Calculated properties

Compound; Space group; Case; Method; Remark; Result; experiment
Cu7Ge2; No. 189; -; r2SCAN meta-GGA; -; bulk elastic modulus 138 GPa; -
CuAu-I In0.5Al0.5As; -; temperature: 300; r²SCAN+rVV10; -; κph ∥ c (300 K, BTE, r2SCAN) 20.08 W/m·K; -
Lu2In2Te3Se; No. 160; -; r2SCAN meta-GGA; -; heat of formation -1.15 eV/atom; -
Hg3SbO2F6; No. 166; -; r²SCAN+rVV10; -; "density ρ 7.60 g cm⁻³; energy relative to competing phases 105 meV/atom; crystal binding energy relative to isolated atoms 2.93 eV/atom; electronic density of states at the Fermi level N(EF) 0.10 per eV per atom"; -
wurtzite AlSb; -; temperature: 300; Boltzmann equation in r²SCAN+rVV10; -; "average κ_lat (r2SCAN+vdW, 300 K) 45.5 W/m·K; lattice thermal conductivity along the least conductive direction at room temperature (BTE, r2SCAN) 44.17 W/m·K; ratio of maximum to minimum directional lattice thermal conductivity at room temperature from the Boltzmann transport equation with the r2SCAN functional 1.04; mean relative phonon linewidth at room temperature (BTE, r2SCAN) 0.20 %; wave-like tunneling fraction of the lattice thermal conductivity at room temperature from the Boltzmann transport equation with r2SCAN 0.04 %"; AlSb (sphalerite, F-43m): thermal conductivity 60 W/(m K) (300 K)
Mo3Te2Se4; C2/c; -; r²SCAN+rVV10; -; "modulus of rigidity 31 GPa; E-modulus 75 GPa"; -
MgCd2ZnSb4; No. 7; temperature: 300; Boltzmann equation in r²SCAN; -; "average lattice thermal conductivity at room temperature from the Boltzmann transport equation with r2SCAN 1.10 W/m·K; lattice thermal conductivity along the least conductive direction at room temperature (BTE, r2SCAN) 1.02 W/m·K; ratio of maximum to minimum directional lattice thermal conductivity at room temperature from the Boltzmann transport equation with the r2SCAN functional 1.25; mean relative phonon linewidth at room temperature (BTE, r2SCAN) 4.20 %; wave-like tunneling fraction of the lattice thermal conductivity at room temperature from the Boltzmann transport equation with r2SCAN 12.00 %"; -
ramsdellite MnO2; No. 62; -; r²SCAN+U; -; volume per atom 10.0 Å^3/atom; volume 9.85 Å³/atom (diffraction)
Ca2FeMo3O12; No. 88; -; r2SCAN meta-GGA; -; heat of formation -2.43 eV/atom; -
POF3; P-3m1; -; the Bethe-Salpeter equation for an X-ray absorption spectrum (on r²SCAN's bands); -; X-ray absorption cross section at the first maximum of the phosphorus K edge from the Bethe–Salpeter equation 1.19 Mb; -
Lu5Y5Ni4Pt4Cu2Pb2Sb8; No. 82; -; r2SCAN meta-GGA; -; volume per atom 22.2 Å^3/atom; -
Li2Tl2HgCdS4; No. 115; -; r2SCAN meta-GGA; -; volume per atom 23.3 Å^3/atom; -
YTaPt2Sn2; No. 122; -; r2SCAN meta-GGA; -; calculated smallest valence-to-conduction band separation at the same k-point 1.36 eV; -
Be5PtTe6; P-4m2; -; r2SCAN meta-GGA; -; "modulus of rigidity 32 GPa; E-modulus 83 GPa"; -
Be2Ge3O8; No. 12; -; r2SCAN meta-GGA; -; bulk elastic modulus 219 GPa; -
La3Cu3BiSb3 (22-1); No. 5; -; r2SCAN meta-GGA; may be polar; surface energy per unit area 0.99 J/m^2; -
cubic Laves phase YCo2; Fd-3m; (111) surface; r2SCAN meta-GGA; -; work function φ 2.60 eV; -
Mg3MnO4; No. 166; -; r²SCAN+U; -; "max. atomic moment 4.23 μ_B; magnetization 0.00 T; energy of the lowest non-ferromagnetic order relative to the ferromagnetic state -52 meV per magnetic atom"; -
TiWO5; No. 2; -; HSE06 hybrid DFT; -; magnetic moment 0.00 μB per atom; -
Os4Al7Ge; No. 99; -; r2SCAN meta-GGA; -; "modulus of rigidity 110 GPa; E-modulus 279 GPa"; -
Nb6V3O11; P1; -; r²SCAN+U; -; magnetic moment 0.00 μB per atom; -
Nd3HgHf3SbO14; No. 152; -; HSE06 hybrid DFT; 4f levels left out; calculated band gap 4.29 eV; -
Cd2Te3O8 (011); No. 1; -; r2SCAN meta-GGA; -; surface energy per unit area 0.37 J/m^2; -
ReRuOs; No. 40; -; r2SCAN meta-GGA; -; heat of formation -0.08 eV/atom; -
Zn3Mn5O8; No. 1; -; r²SCAN+U; -; heat of formation -1.86 eV/atom; -
ordered Ta0.5Nb1.5O3; No. 148; temperature: 300, grain: 50; r2SCAN meta-GGA; -; "maximum directional lattice thermal conductivity at room temperature from the Boltzmann transport equation with r2SCAN 15.16 W/m·K; isotropic average of the lattice thermal conductivity tensor at room temperature without isotopic disorder (phonon Boltzmann equation, r2SCAN meta-GGA) 14.86 W/m·K; fractional four-phonon contribution to the inverse lifetime of heat-carrying phonons at room temperature from Boltzmann transport theory at the r2SCAN level 1.5 %; κ-weighted median phonon MFP (r2SCAN, BTE, 300 K) 147.7 nm; phononic thermal conductivity κph parallel to the crystallographic a axis at room temperature from the BTE at the r2SCAN level 14.69 W/m·K; phonon thermal conductivity along b at room temperature from r²SCAN Boltzmann transport calculations 14.69 W/m·K"; -
ordered Sr0.5Ca0.5S; No. 166; -; HSE06 hybrid DFT; -; calculated band gap 3.41 eV; -
CuAu-ordered Ga2AsP; P-4m2; -; perturbation theory (r²SCAN); -; high-frequency dielectric constant ε∞ used in the AMSET calculation 10.3; -
Li3CrF6; R3; -; HSE06 hybrid DFT; -; heat of formation -3.09 eV/atom; -
WFe2Zn; No. 225; -; r2SCAN meta-GGA; -; magnetic moment 0.00 μB per atom; -
CrTaO4; No. 10; temperature: 300; Boltzmann equation in the hybrid HSE06; without scattering by spins; "direction-averaged lattice thermal conductivity κ_lat at room temperature from the HSE06 phonon BTE 16.61 W/m·K; lattice contribution to the thermal conductivity at room temperature, minimized over direction (Boltzmann equation, HSE06 hybrid functional) 7.70 W/m·K; κL,max/κL,min at room temperature (HSE06, BTE) 4.41"; -
Ga2Ti6O13; C2/m; -; DD-r²SCANH with spin-orbit coupling; -; calculated band gap 3.14 eV; -